Calculations on Ni2AuIn in P4/mmm (on the lattice of Pd2AuIn) with DFT (r2SCAN) yield a frequency of the lowest Γ-point optical mode (negative values denote imaginary frequencies) of 56.08 cm-1.
With v2-sregTM, we obtain for In2Fe in Fmmm (remark: not the ground state) a total magnetic moment per atom of 0.00 μB/atom.
With DFT (r2SCAN), we obtain for In2NiAgAu2 in C2 ((010) in-plane biaxial strain of +2%) (remark: without LO-TO splitting) a highest phonon wavenumber at q = 0 (without LO–TO splitting) of 205 cm-1.
With PET-OMat-S (machine-learned potential), we obtain for GaIn2Zr in I4/mmm a volume per atom of 20.9 Å³/atom.
With HSE12s, we obtain for Bi2MgO6 in P-31m a calculated direct band gap of 2.042 eV. In the lab, Bi2MgO6 (trirutile, P42/mnm) shows a band gap of 1.66 eV (powder, UV-Vis diffuse reflectance).
With HSE12+SOC, we obtain for SrLuAgSe3 in Cmcm a volume per atom of 25.2 Å³/atom.
Calculations on Ag2BaSe2 in I4_1/amd with Hartree-Fock yield a volume per atom of 35.1 Å³/atom.
Calculations on Ga4NPAs2 in Amm2 with DFT (r2SCAN) yield a calculated energy gap of 0.00 eV.
Calculations on MgScPdCu in F-43m with DFT (PBEsol) yield a compression modulus of 101 GPa.
Calculations on NiNbTi2 in P4/mmm with DFT (PBEsol) yield a room-temperature resistivity of 30.2 μΩ-cm.
With DFT (PBEsol), we obtain for Nb3HfCN3 in Pm-3m a heat of formation of -1.22 eV/atom.
With DFT (LDA), we obtain for Fe2MnSi in Fm-3m (strained +2.4% in shear between [110] and [001]) a total magnetic moment per atom of 0.75 μB/atom. Measurements on unstrained Fe2MnSi (L21, Fm-3m) find a saturation moment per atom of 0.44 μB (spontaneous magnetisation at 4.2 or 5 K).
Calculations on Eu4AgAs in Cmmm with rVV10 yield a compression modulus of 28 GPa.
With PBEsol+D3, we obtain for ε-indium(II) selenide (-3% strain along [0001], no Poisson relaxation) (remark: doubtful: the gap is so narrow that the bands may be crossed or inverted) a calculated energy gap of 0.12 eV. In experiments on unstrained InSe (P-6m2), the band gap is 1.31 eV (4 K, near-band-edge photoluminescence peak).
Calculations on Ce2N2S in P-3m1 with DFT (PBEsol) yield a calculated energy gap of 0.87 eV.
With DFT (r2SCAN), we obtain for 10H-carborundum in P3m1 ((10-10) in-plane biaxial strain of +0.5%) a c lattice constant of 25.31 angstrom, a crystallographic density D_x of 3.195 g cm⁻³, a nearest-neighbor distance averaged over all atoms of 1.886 angstrom, a shortest Si–X distance (X in the first shell) of 1.885 angstrom, a longest center-to-vertex distance in the Si coordination polyhedron of 1.902 angstrom and an out-of-plane strain ε_⊥ for the (10-10) orientation of -0.150 %. When unstrained SiC (10H, P3m1) is measured, a = 3.08, c = 25.18 Å. When unstrained SiC (phase not stated) is measured, the density is 3.21 g/cm³ (platelets).
With PBEsol+DMFT, we obtain for Ru2MnHf in P4/mmm a maximum long-time d-shell magnetic moment in the paramagnetic phase of 3.492 Bohr magnetons and a maximum instantaneous local moment of a d shell of 3.689 Bohr magnetons.
With r2SCAN+SOC, we obtain for iron monotelluride (FeTe) in P6_3/mmc a total magnetic moment per atom of 1.40 μB/atom.
With PET-OMAD-S (machine-learned potential), we obtain for Al2InYN4 in I-4 a modulus of rigidity (Hill average) of 56.72 GPa, a Hill Young's modulus E_H of 151.4 GPa, a single-crystal elastic constant C11 of 212.4 GPa, a single-crystal elastic constant C12 of 128.4 GPa, a single-crystal elastic constant C13 of 132.7 GPa and a single-crystal elastic constant C33 of 170.9 GPa.
Calculations on RhVMo2 in P4/mmm with rSCAN yield a density of electronic states g(E) within roughly 0.2 eV on either side of the Fermi level of 1.027 states/eV per atom and a mean Fermi speed of 3.096 10⁵ m/s.
Calculations on TaGeSb in P4/nmm with r2SCAN+rVV10 yield a calculated energy gap of 0.00 eV.
With DFT (r2SCAN), we obtain for ordered PbS0.5Se0.5 in C2/m ((001) in-plane biaxial strain of -1%) an energy difference ΔE with respect to the unstrained lattice of 1.849 meV per atom and an average in-plane stress (tensile positive) of -1.068 GPa.
With r2SCAN+D3(BJ), we obtain for R-12 (CCl2F2) in Fdd2 (at 6 GPa) a volume per atom of 14.9 Å³/atom.
With DFT (PBEsol), we obtain for ZnPdCa in Imma a heat of formation of -0.58 eV/atom.